Simulation summary

SnCu2Te3 (Cm), Cm order / WC / theoretical energy gap 0.00 eV
Pd9Pb2Ge (P-3m1), on the lattice of Pd9SnPb2 / PBEsol / DOS within ~0.4 eV of EF 0.454 states/eV per atom
La2STeH2 (P-3m1), +2% uniaxial strain along [1-100] / PBEsol / theoretical energy gap 1.59 eV
HfZr2N3 (P21/m) / PBEsol / frequency of the lowest Γ-point optical mode (negative values denote imaginary frequencies) 117.8 cm^-1
NaAgI6 (P-1) / MS-PBEl / effective mass of electrons 1.14 m_0
Y4PbCaO8 (F-43m) / PBEsol (remark: without LO-TO splitting) / highest Γ-point phonon frequency 545 cm^-1
Au2SnS2Se (Cmc21) / LDA (remark: doubtful) / hole effective mass (harmonic mean over directions) 0.605 m_0
ordered Zn0.5Hg0.5Se (P2_1/m) / HSE06 / theoretical lowest direct bandgap 1.190 eV
Sn2GaAu2 (Cmc2_1) / PBEsol / DOS within ~0.2 eV of EF 0.260 states/eV per atom / modulus of rigidity (Hill average) 19.08 GPa / polycrystalline Young's modulus (Hill) 52.57 GPa / Poisson's ratio (Voigt–Reuss–Hill average) 0.378 / longitudinal wave speed cL in a polycrystal 3.143 km/s / speed of sound (shear waves, polycrystal) 1.393 km/s
Y4CdAuZn2 (Pmm2) / r2SCAN / distance from Au to its farthest first-shell neighbor 3.131 Å
AuKRbAs (P2_1/m) / PBEsol / average volume per atom 30.3 A^3/atom
Ag3RbBr6 (Cmmm) / PET-MAD-S 1.6 (machine-learned potential) (remark: without LO-TO splitting) / highest Γ-point phonon frequency 199 cm^-1
Co2Hf2SiGe3 (Amm2) / PET-OMat-S (machine-learned potential) / modulus of rigidity (Hill average) 37.65 GPa / polycrystalline Young's modulus (Hill) 104.2 GPa / Poisson's ratio (Voigt–Reuss–Hill average) 0.383 / longitudinal wave speed cL in a polycrystal 4.558 km/s / speed of sound (shear waves, polycrystal) 1.983 km/s / Debye temperature ΘD from the average sound velocity 266.7 K
C7H6Cl4N2O2 (Cc), at 4 GPa / DSH / theoretical lowest direct bandgap 5.247 eV
In3BN2P2 (P3m1) / LDA / DOS within ~0.2 eV of EF 0.097 states/eV per atom
MgHgCd2Te4 (R3m) / HSE06 / effective mass of electrons 0.09 m_0
yttrium orthophosphate (I4_1/amd) / r2SCAN (remark: without LO-TO splitting) / highest Γ-point phonon frequency 758 cm^-1; vs experiment: highest zone-centre phonon = 1058 cm⁻¹ (Raman)
Ba2Nb3O8 (C2/m) / r2SCAN / E_f -2.92 eV per atom
C5H8NO3PS (P21/c) / TASK (remark: doubtful) / hole effective mass (harmonic mean over directions) 5.577 m_0
ordered CdS0.75Se0.25 (Pm), +1.5% shear strain between [100] and [001] / HSE06 / theoretical energy gap 1.92 eV
selenium monosulfide (P1), +2% biaxial strain in the (001) plane / PBEsol+D3(BJ) / theoretical energy gap 1.76 eV
vanadia (Pnma) / r2SCAN / lattice parameter a 9.969 Å / b-axis lattice constant 3.568 Å / unit-cell parameter c 10.00 Å / ρ 3.396 g/cc / mean NN distance 1.697 Å; vs experiment: V2O5 (Pmmn): density = 3.36 g/cm³ (293 K)
Ti3Y5N8 (R-3m) / PET-MAD-S 1.6 (machine-learned potential) / C44 143.8 GPa / Poisson's ratio (Voigt–Reuss–Hill average) 0.198 / longitudinal wave speed cL in a polycrystal 8.008 km/s / speed of sound (shear waves, polycrystal) 4.916 km/s / Debye temperature ΘD from the average sound velocity 694.8 K
monoclinic aluminium niobate, -0.75% uniaxial strain along [010] / r2SCAN+D3(BJ) / average volume per atom 11.6 A^3/atom
Sn4Co3 (R-3m) / SevenNet-l3i5 (machine-learned potential) / compression modulus 99 GPa
Sn2AgNiPd4 (Pmmm) / MS1 (remark: doubtful: it includes the strain energy of another functional's geometry) / E_f -0.36 eV per atom
ZnN3 (P2_1/c) / PET-OMat-S+D3(BJ) (machine-learned potential) / average volume per atom 13.4 A^3/atom
Al2Ga4InN7 (R3m) / LDA (remark: doubtful: it includes the strain energy of another functional's geometry) / E_f -1.11 eV per atom
potassium uranate (Cmmm) / r2SCAN+D3(BJ) / average volume per atom 21.0 A^3/atom; vs experiment: K2UO4 (I4/mmm): volume = 17.62 Å³/atom (diffraction)
Cu3Ni12Co (P4/mmm) / PBEsol / frequency of the lowest Γ-point optical mode (negative values denote imaginary frequencies) 85.89 cm^-1
TlKCl4 (I4_1/a) / HSE12 / theoretical energy gap 4.28 eV
Pb3Mn3Se5Te (P3m1) / HSE06 (remark: doubtful: it includes the strain energy of another functional's geometry) / E_f -0.73 eV per atom